Ca₃In₃Si₂TaO₁₄ (space group P321), at the lattice parameters of Ca₃Ga₃Si₂TaO₁₄ by rSCAN -> computed direct band gap 4.014 eV
B-tantala (space group C2/c), uniaxial strain ∥ [100]: -3% by PBEsol -> computed direct band gap 3.456 eV [experiment: unstrained Ta2O5 (Amm2): band gap 4.0 eV (powder, diffuse reflectance)]
YTeF (space group P63/mmc) by HSE06 -> computed direct band gap 1.745 eV
CH₃SiNO (space group Pnma), pressure: 2 GPa by MN15-L -> computed direct band gap 6.585 eV
Zr₄Pt₄SnGeSi₂ (space group Pm), uniaxial strain ∥ [001]: +2.4% by HSE06 -> computed direct band gap 1.449 eV, direction-averaged hole mass mh (harmonic mean) 0.415 mₑ, strain energy per atom 6.807 meV per atom, applied uniaxial stress (σ > 0 for tension) 4.606 GPa
lithium metaarsenite (LiAsO₂) (space group P2₁/m) by rev-vdW-DF2 -> computed direct band gap 2.710 eV
La₂AlLuO₆ (space group Pm), uniaxial strain ∥ [001]: +2% by HSE06@PBE -> computed direct band gap 5.168 eV
C20H8S2 (space group P21/c), at 2 GPa by HSE06+D3 -> computed direct band gap 2.498 eV
AlBiO₃ (space group C2/m), at the lattice parameters of ScBiO₃ by DD-RSH-CAM -> computed direct band gap 5.646 eV
Cu₂HgSiS₄ (space group I-42m), pressure: 4 GPa by WC -> computed direct band gap 0.531 eV
Zn2CdPb4STe6 (space group Cm), on the lattice of Zn2CdHg4STe6 by HSE06 -> computed direct band gap 1.122 eV
Ge₂H₆Zn (space group P2₁/c) by rVV10 -> computed direct band gap 2.579 eV